{"compound": "GeIrSi", "space_group": "Pnma, orthorhombic", "method": "DFT-LDA", "near-Fermi-level density of states (DOS, window half-width ≈ 0.4 eV) [states/eV per atom]": 0.358}
{"compound": "Li-Nb-Co-Al compound LiNbCoAl", "space_group": "F4̄3m, cubic", "system": "uniaxial [110] strain of -2.4%", "method": "DFT (PBEsol)", "median optical transition energy [eV]": 2.163, "total energy per atom referenced to zero strain [meV per atom]": 6.179, "axial stress under uniaxial loading (tensile positive) [GPa]": -6.348}
{"compound": "HgMg₃S₂Se₂", "space_group": "R3m, rhombohedral", "method": "r2SCAN meta-GGA", "formation energy from the elements [eV per atom]": -1.19}
{"compound": "InZn₂PN₄", "space_group": "I4̄, tetragonal", "method": "DFT (PBEsol)", "V/N [Å³/atom]": 11.5}
{"compound": "Ca-Pt compound CaPt₅", "space_group": "P6/mmm, hexagonal", "method": "r2SCAN meta-GGA", "near-Fermi-level density of states (DOS, window half-width ≈ 0.2 eV) [states/eV per atom]": 0.563}
{"compound": "NpIn3", "space_group": "Pm-3m", "measured": "ordered moment 1.5 μB (for Np, 4 K, Mössbauer spectroscopy)", "method": "DFT (PBEsol)", "maximum phonon frequency at Γ (simulation cell) [cm-1]": 151.9, "largest local magnetic moment (spin contribution) [μB]": 3.888}
{"compound": "Pd-Cd compound Pd₃Cd", "space_group": "Pm3̄m, cubic", "system": "with the lattice vectors of Pd₃In", "method": "DFT (PBEsol)", "Poisson's ratio (Voigt–Reuss–Hill average)": 0.380, "isotropic aggregate V_P [km s⁻¹]": 4.329, "transverse wave speed c_T in a polycrystalline solid [km s⁻¹]": 1.904, "Debye characteristic temperature from elastic data [K]": 255.9}
{"compound": "BaSiSe₃", "space_group": "C2/m, monoclinic", "method": "DFT (PBEsol)", "formation energy from the elements [eV per atom]": -1.13}
{"compound": "vacancy-ordered double perovskite PdRb₂Br₆", "method": "BEEF-vdW", "formation energy from the elements [eV per atom]": -1.18}
{"compound": "Cs4RbAuO2S", "space_group": "P4/mmm", "method": "SevenNet-0 (machine-learned potential)", "V/N [Å³/atom]": 37.1}
{"compound": "SiC₂O₄", "space_group": "C2/c, monoclinic", "method": "r2SCAN+rVV10", "remark": "doubtful", "m_h* (harmonic average over directions) [m0]": 3.126}
{"compound": "V4CrCo3", "space_group": "P4/mmm", "system": "+2% biaxial strain in the (001) plane", "method": "DFT (PBEsol)", "net magnetic moment μ [Bohr magnetons per atom]": 0.57}
{"compound": "Ga₄InN₂As₃", "space_group": "R3m, rhombohedral", "method": "PET-OMat-S (machine-learned potential)", "remark": "without LO-TO splitting", "maximum zone-center phonon frequency (no LO-TO splitting) [cm-1]": 565}
{"compound": "Na₂NiO₃ (sodium nickel oxide)", "space_group": "C2/m, monoclinic", "method": "DFT (PBEsol)", "Debye characteristic temperature from elastic data [K]": 600.3}
{"compound": "Mg-Pt-Ag compound Mg₄Pt₂Ag", "space_group": "R3̄m, rhombohedral", "system": "under biaxial strain of -2.4% in the (0001) plane", "method": "LDA (VWN)", "near-Fermi-level density of states (DOS, window half-width ≈ 0.2 eV) [states/eV per atom]": 0.358}
{"compound": "In₃AgAu₂Y₂Ca", "space_group": "Amm2, orthorhombic", "method": "HISS", "calculated energy band gap [eV]": 0.00}